Task: estimate the DFT-PBE result for Ba2BiTaO6 in P4/mmm, no. 123 (on the lattice of Sr2BiTaO6).
Answer: density of states within about 0.2 eV of the Fermi level 0.095 states/eV per atom

Task: estimate the DFT-PBEsol result for CoFe in R-3m, no. 166.
Answer: volume 10.7 Å³/atom
As measured, CoFe (Pm-3m) has a volume of 11.66 Å³/atom (diffraction).

Q: What does rSCAN give for LiLaVAs2 in Pmmm, no. 47 (+3.6% biaxial strain in the (100) plane)?
A: The net moment is 0.49 μB/atom.

Task: estimate the PET-MAD-S 1.6 (machine-learned potential) result for ordered W0.5Mo0.5Sb in P-6m2, no. 187.
Answer: volume 19.7 Å³/atom

Q: What does DFT-PBE give for ordered CoSi0.25Ge0.75 in R3, no. 146 (+3% biaxial strain in the (0001) plane)?
A: The lattice constant a is 6.698 Å, the lattice constant c is 7.752 Å, the density is 7.968 g/cm³, the mean distance to the nearest neighbour is 2.348 Å, the shortest distance from Ge to its first shell of neighbours is 2.410 Å and the longest distance from Ge to its first shell of neighbours is 2.963 Å.

Task: estimate the DFT (LDA) result for In3Ga2AlN6 in P3m1, no. 156 (remark: doubtful: it includes the strain energy of another functional's geometry).
Answer: energy of formation -0.58 eV/atom

Q: What does DFT-PBEsol give for PbTi2SnO6 in Fm-3m, no. 225?
A: The energy of formation is -2.36 eV/atom.

Q: What does rev-vdW-DF2 give for beta-zirconium nitride iodide (-1.5% biaxial strain in the (0001) plane)?
A: The hole mass (harmonic mean over directions) is 0.566 m_e, the energy relative to the unstrained cell is 6.532 meV/atom and the mean in-plane stress, positive in tension is -3.385 GPa.